ordered InP0.5As0.5 (space group P3m1, #156), uniaxial strain ε = -0.5% along [0001] by PBEsol → average transverse strain 0.113 %
W2MoN3 (space group P-6m2, #187), biaxially strained by -1% in the (0001) plane by PBEsol → lowest zone-centre optic mode frequency (negative when imaginary) 88.92 cm-1
ZrSi5C2Ge4 (space group Pm, #6) by PBEsol → E_f 0.1 eV/atom
L12 Pd3Sn by PBE → bulk modulus B0 150 GPa
RuCo3Si4 (space group R3, #146), applied [1-100]–[0001] shear of +1.8% by MACE-MPA-0 (machine-learned potential) → strain energy 1.424 meV per atom, shearing stress 2.226 GPa
Ti2VSnSe8 (space group P-3m1) by PBE+D3(BJ) → calculated energy band gap 0.0 eV
KNbS2 (space group P63/mmc, #194) by PW91 → volume per atom 21 Å^3/atom; vs measured: volume 19.65 Å³/atom (diffraction)
ordered Cd0.2Hg0.8S (space group I-4m2, #119), uniaxial strain ε = +4.5% along [110] by PET-OMat-S (machine-learned potential) → strain energy 4.688 meV per atom, applied uniaxial stress (σ > 0 for tension) 1.251 GPa
TaNb2N3 (space group Immm, #71) by PBEsol → electronic density of states near the Fermi level (within about 0.2 eV) 0.463 states/eV per atom
SnSi6C7 (space group R3m, #160), uniaxial strain ε = -1.5% along [1-100] by PBEsol → lattice constant c 54.38 Å, calculated density 4.008 g/cm3, average nearest-neighbor distance 1.894 Å, shortest C–neighbor distance in the first coordination shell 1.841 Å, first-shell C bond distance (max.) 2.039 Å, average transverse strain 0.252 %
defect chalcopyrite CdGa2Se4 (space group I-4, #82), biaxially strained by -1% in the (001) plane by SevenNet-l3i5 (machine-learned potential) → volume per atom 27 Å^3/atom; vs measured: unstrained CdGa2Se4 (I-4): volume 25.28 Å³/atom (diffraction)
cubic perovskite PbSnO3, pressurized to 3 GPa by GW (G0W0 from PBE) → calculated energy band gap 2.5 eV; vs measured: PbSnO3 (Fd-3m) at ambient pressure: band gap 2.8 eV (powder, UV-vis diffuse reflectance)